Computed values

We ran revPBE on zinc-blende GaSb [#216] (remark: without LO-TO splitting) and found that its highest-frequency Γ mode without LO–TO splitting is 205 cm^-1. When GaSb (F-43m) is measured, the highest zone-centre phonon is 225.6 cm⁻¹ (zinc blende, Raman scattering). When Cs2PdSe8 [I41/acd] is calculated with r2SCAN+D3, the atomic volume is 33.1 Å^3/atom. We ran revTPSS on Ti2AlC MAX phase and found that its C33 is 289 GPa, its C44 is 119 GPa and its C66 is 127 GPa. When Ni2HfGa [#225] is calculated with rev-vdW-DF2, the heat of formation is -0.56 eV/atom. When B1 CdO is calculated with r2SCAN, the cohesion energy is 3.21 eV/atom. As measured, CdO (Fm-3m) has a cohesive energy of 148 kcal/mol. When kagome-staircase Ni3V2O8 is calculated with LDA, the a is 5.724 angstrom, the unit-cell parameter b is 11.188 angstrom and the lattice parameter c is 8.006 angstrom. Experiment gives it a = 5.934, b = 11.383, c = 8.238 Å (299 K, diffraction, on the paper's own axes). We ran optB86b-vdW on CdSb-type ZnSb and found that its P-wave velocity is 3.78 km s⁻¹, its S-wave velocity VS is 2.16 km s⁻¹ and its Debye temperature TD is 244 K. In experiments on it, the longitudinal speed of sound is 3.912 km/s (300 K, Hill average of the ultrasonic elastic constants of Balazyuk et al.), the transverse speed of sound is 2.206 km/s (polycrystal, 295 K, ultrasonic pulse-echo) and the Debye temperature is 225 K (orthorhombic, 80 K). When B2 TiNi is calculated with AM05, the isotropic shear modulus is 30.2 GPa, the aggregate Young's modulus is 85.8 GPa, the isotropic transverse contraction ratio is 0.419, the C11 is 193 GPa, the C12 is 167 GPa and the C13 is 167 GPa. In experiments on it, the Young's modulus is 83 GPa (austenite, approximate), the Poisson's ratio is 0.33 (austenite), the C11 is 180 GPa (B2) and the C12 is 150 GPa (B2). In experiments on TiNi (phase not stated), the shear modulus is 27 GPa (parent (austenite) phase). When beta-NaFeO2 is calculated with MS2, the atomic volume is 13.4 Å^3/atom. Experimentally, it has a volume of 13.60 Å³/atom (diffraction). When CeOs4P12 [Im-3] is calculated with revTPSS, the isotropic shear modulus is 123 GPa, the aggregate Young's modulus is 303 GPa, the isotropic transverse contraction ratio is 0.232, the C11 is 360 GPa, the C12 is 102 GPa and the C13 is 102 GPa. When MoSi2-type Hf2Cu is calculated with r2SCAN, the heat of formation is -0.16 eV/atom. When Cs2ZnGe3S8 [#14] is calculated with PBEsol (remark: it relaxed far from the starting structure), the heat of formation is -0.74 eV/atom. We ran vdW-DF3-opt2 on vacancy-ordered double perovskite Cs2TeI6 and found that its a is 11.620 angstrom. Experimentally, Cs2TeI6 (Fm-3m) has a = 11.709 Å (300 K, time-of-flight neutron powder diffraction). When YAg [#221] is calculated with HSEsol, the a is 3.601 angstrom. In the lab, it shows a = 3.62 Å (CsCl type, 298 K). When B2 RuGa is calculated with rVV10, the heat of formation is -0.21 eV/atom. When it is measured, the formation enthalpy is -70.8 kJ/mol, or -0.367 eV per atom (give or take 0.024, by direct synthesis calorimetry). We ran evGW0 on In4Te3 [Pnnm] (on the r2SCAN+rVV10 structure) and found that its theoretical direct gap Eg^dir is 0.60 eV. Experimentally, it has a band gap of 0.48 eV (In4Se3 type, orthorhombic, direct). We ran r2SCANh on rutile MnF2 [P42/mnm] and found that its Mn spin moment is 4.25 μ_B. Measurements on it find an ordered moment of 5 μB (rutile, for Mn). We ran G₀W₀@HSE06 on 1:2 ordered perovskite Ba3MgTa2O9 (r2SCAN-optimized structure) and found that its theoretical band-gap energy is 5.77 eV. We ran PET-OMATPES (a learned potential that was trained on r2SCAN), at its own relaxed structure and not DFT's on MgCu2-type ScAl2 and found that its atomic volume is 18.0 Å^3/atom. When AsI3 [#148] is calculated with BLYP (remark: it relaxed far from the starting structure), the a is 11.580 angstrom and the lattice parameter c is 39.198 angstrom. As measured, it has a = 7.209, c = 21.436 Å (diffraction). When InI [#63] is calculated with r2SCAN+rVV10, the heat of formation is -0.52 eV/atom. Experimentally, it has a formation enthalpy of -116 kJ/mol (orthorhombic). We ran B3LYP on β-PbF2 and found that its C33 is 106 GPa, its C44 is 22.0 GPa and its C66 is 22.0 GPa. Experiment gives it a C44 of 24.54 GPa (fluorite, single crystal). We ran G₀W₀@r2SCAN on AgPd(IO3)3 [#2] (r2SCAN-optimized structure) and found that its theoretical band-gap energy is 3.49 eV. When CsCl-type TlBr [#221] is calculated with LDA, the high-frequency dielectric constant ε∞ is 7.20. Experimentally, it has an electronic permittivity of 5.4 (square of refractive index).